Calculated properties

* PRhTe (space group #61): DFT (r2SCAN) shear elastic modulus 86 GPa, modulus of elasticity 211 GPa
* DyNiSn4 (space group #65): r2SCAN, from the Fermi surface average plasma frequency 4.14 eV
* N5PSi2Zn(20-1) surface (space group #4): DFT (r2SCAN) (remark: may be polar) surface energy per unit area 1.63 J/m^2
* MgNZr3 (space group #221): DFT (r2SCAN) electrical resistivity of a square nanowire 8 nm wide at 300 K (r2SCAN, with any SOC correction) 55.8 μΩ·cm, electron Drude lifetime τ_D at T = 300 K from r2SCAN, with spin–orbit correction if any 10.7 fs, phonon contribution to the resistivity at 77 K from Ziman's formula with the r2SCAN functional and any spin-orbit coupling (SOC) correction 4.90 μΩ·cm, plasma energy ħω_p (r2SCAN) 3.72 eV, temperature coefficient of the phonon-limited resistivity at 300 K (r2SCAN, with any spin-orbit correction) 0.377 % per K, resistivity along the most resistive direction divided by that along the least resistive (r²SCAN, any spin-orbit correction included) 1.00
* RbFeN2 (space group Fd-3m): DFT (r2SCAN) net magnetic moment μ 0.00 Bohr magnetons per atom
* C4MoTi2V (space group #194): DFT (r2SCAN) shear elastic modulus 210 GPa, modulus of elasticity 512 GPa
* Mo3CH2 (space group #71): DFT (r2SCAN) V/N 9.3 Å3/atom
* GaAl2BO6 (space group Pnma): hybrid DFT (HSE06) computed min. direct gap 6.40 eV
* Cr3Cu6Mo4O24Rh (space group #148): r2SCANh heat of formation -1.66 eV per atom
* C8MoNb7 (space group #225): DFT (r2SCAN) V/N 11.1 Å3/atom
* Er2HfS5 (space group C2/m), temperature: 300: Boltzmann equation in r2SCAN+rVV10 orientation-averaged phonon thermal conductivity at 300 K from r²SCAN Boltzmann transport calculations 5.65 W m⁻¹ K⁻¹, vdW-corrected r2SCAN phonon thermal conductivity κ_ph in the direction of poorest heat conduction at 300 K 2.10 W m⁻¹ K⁻¹, κ_lat anisotropy (most conductive over least conductive direction) at T = 300 K in r2SCAN with a dispersion correction 4, average frequency-normalised phonon broadening at 300 K from r2SCAN including dispersion interactions 1.9 %, off-diagonal share of the lattice thermal conductivity at 300 K from r2SCAN Boltzmann transport 2.00 %
* Be3Se4Zn (space group #215): DD-RSH-CAM with spin-orbit coupling computed E_g 3.85 eV
* rhombohedral FeF3 (space group R-3c): r2SCAN+U crystal density 3.66 g/cm3 [experiment: density 3.52 g/cm³ (293 K)]
* Ga2MgSe4 (space group #166): hybrid DFT (HSE06) computed min. direct gap 1.26 eV [experiment: band gap 2.2 eV (290 K, optical absorption)]
* Co3Ni (space group #194): DFT (r2SCAN) V/N 10.6 Å3/atom
* V2CrMnSi (space group Cm): DFT (r2SCAN) (remark: without scattering by electrons or spins; metallic, and in good metals electrons carry most of the heat; the lattice part leaves out scattering by electrons, so may be too high) BTE-calculated LTC along the a axis at 300 K using r2SCAN 29.46 W m⁻¹ K⁻¹, BTE-calculated b-direction phonon thermal conductivity κ_ph at 300 K in r2SCAN 34.66 W m⁻¹ K⁻¹, r2SCAN BTE lattice thermal conductivity along c at 300 K 30.57 W m⁻¹ K⁻¹, isotope-pure κ_ph at T = 300 K, averaged over directions (BTE, r2SCAN) 32.53 W m⁻¹ K⁻¹, largest eigenvalue of κ_lat (r2SCAN, phonon BTE, T = 300 K) 34.66 W m⁻¹ K⁻¹